DFT results

formula; symmetry; case; theory; remark; result; experiment
GaAl₆BN₈; F-43m; pressure: 3 GPa; PBEsol; -; "lowest optical phonon frequency at Γ (imaginary shown as negative) 181.0 1/cm; directionally averaged lattice thermal conductivity κ_L at room temperature 51.26 W/m·K; isotropic average of the lattice thermal conductivity tensor at room temperature in the absence of isotopic disorder 52.84 W/m·K"; -
lithium titanium arsenide (LiTi₂As₃); P-4m2; -; r2SCAN; -; cell volume per atom 16.3 Å³ per atom; -
AlB₂N₃; Cmc2₁; -; HSE06; -; computed direct band gap 6.083 eV; -
Cd2Zn3Se4Te; Imm2; -; HSEsol+SOC; -; computed band gap E_g 1.23 eV; -
AgAlSe2O8; C2/m; -; r²SCAN0; -; computed direct band gap 5.085 eV; -
Al2VAsO8; F-43m; -; HSE06+BSE; -; "binding energy of the first direct exciton 1.401 eV; lowest optically allowed excitonic transition energy 3.720 eV; n_BSE(589 nm) 2.013"; -
W-Nb-Fe compound WNbFe; Imma; -; HSE06; doubtful; "G_VRH 78.51 GPa; Hill-averaged Young's modulus 207.7 GPa; Poisson's ratio (Hill) 0.323; longitudinal sound speed in the polycrystalline material 5.027 km s⁻¹; speed of sound (shear waves, polycrystal) 2.571 km s⁻¹; Debye characteristic temperature from elastic data 343.9 K"; -
cubic double perovskite Ba₂ScTaO₆; -; -; AM05; -; cell volume per atom 13.8 Å³ per atom; -
MgSiO3; R3c; at 1.5 GPa; r2SCAN; without LO-TO splitting; highest optical phonon frequency at Γ 866 1/cm; MgSiO3 (R-3) at ambient pressure: highest zone-centre phonon = 802 cm⁻¹ (powder, 293 K, Raman spectroscopy)
In₄GeS₃; I4/mmm; -; HSE12; without LO-TO splitting; highest optical phonon frequency at Γ 219 1/cm; -
Be-Ir-In compound Be₄IrIn; F-43m; -; PET-OMAD-S (machine-learned potential); without LO-TO splitting; highest optical phonon frequency at Γ 653 1/cm; -
Na₂MgBrClI₂; Immm; -; LDA; -; electron effective mass m* 0.46 m_0; -
Rh-Cu-Al compound RhCuAl₂; P4/mmm; -; LDA; -; "electronic density of states near the Fermi level (within about 0.2 eV) 0.357 states/eV per atom; average Fermi velocity 7.103 10⁵ m/s"; -
SrCaF2; R-3m; -; LDA; -; "elastic constant C33 88.89 GPa; elastic constant C44 23.26 GPa; Poisson's ratio (Hill) 0.319; longitudinal sound speed in the polycrystalline material 5.246 km s⁻¹; speed of sound (shear waves, polycrystal) 2.707 km s⁻¹; Debye characteristic temperature from elastic data 325.1 K"; -
barium gallium silicide (Ba₂Ga₃Si); P-6m2; -; HSE06; -; electronic density of states near the Fermi level (within about 0.2 eV) 0.438 states/eV per atom; -
BaGeP; P-6m2; -; PBEsol; without LO-TO splitting; highest optical phonon frequency at Γ 228 1/cm; -